DFT results

| crystal | space group | method | remark | result | experiment |
|---|---|---|---|---|---|
| Ga2N3Y | P-3m1, no. 164 | GGA-PBE | - | calculated min. direct gap 1.430 eV | - |
| cubic H2Tb | - | GGA-PBEsol | not the ground state | average Fermi velocity 0.595 10⁵ m/s; DOS spin polarization near EF -92.81 %; highest spin moment of any atom 5.767 μ_B | ordered moment 7.6 μB (for Tb, 4.6 K, neutron diffraction) |